formula; space group; functional; remark; maximum zone-center phonon frequency (no LO-TO splitting) [cm-1]; experimental value
PtAgBi₆; R3̄, no. 148; PET-MAD-S 1.6 (machine-learned potential); "doubtful: it relaxed to a cell whose proportions differ from the given one's by over 8%; without LO-TO splitting"; 127; -
LaSeO₃F; P2₁/m, no. 11; SevenNet-l3i5+D3(BJ) (machine-learned potential); without LO-TO splitting; 806; -
BiSbSe₂Te; P2₁/m, no. 11; rVV10; without LO-TO splitting; 169; BiSbSe2Te (alloy, R-3m): highest zone-centre phonon 186.6 cm⁻¹ (5 K, Raman)
GaNbO4; P2/c; PBEsol; without LO-TO splitting; 806; -
ordered In₀.₈Ga₀.₂P₀.₂As₀.₈; Cm, no. 8; PBEsol; without LO-TO splitting; 330; -
Ba3Zn2Ge4; C2/m; PBEsol; without LO-TO splitting; 238; -
Ta₃W₄Mo; P4/mmm, no. 123; PET-OMAD-S (machine-learned potential); without LO-TO splitting; 237; -
Fe₂CoPt₃; P2/m, no. 10; SevenNet-0 (machine-learned potential); without LO-TO splitting; 186; -
HfTi4C5; I4/m; MACE-MPA-0 (machine-learned potential); without LO-TO splitting; 666; -
Zn₂InAl₂; I4/mmm, no. 139; BEEF-vdW; without LO-TO splitting; 277; -
Hf₅NbRh₄; P4/mmm, no. 123; MACE-MPA-0 (machine-learned potential); without LO-TO splitting; 217; -
Hf₂TiC₂; C2/m, no. 12; PET-OMat-S (machine-learned potential); without LO-TO splitting; 626; -
MoPd₁₂; Im3̄, no. 204; PBEsol; without LO-TO splitting; 231; -
Ni₈Al; I4/mmm, no. 139; PBEsol; without LO-TO splitting; 345; -
Hf₂TaSe₆; C2/m, no. 12; rVV10; without LO-TO splitting; 222; -
Sc₅Ga₂N₇; C2/m, no. 12; MACE-MPA-0 (machine-learned potential); without LO-TO splitting; 592; -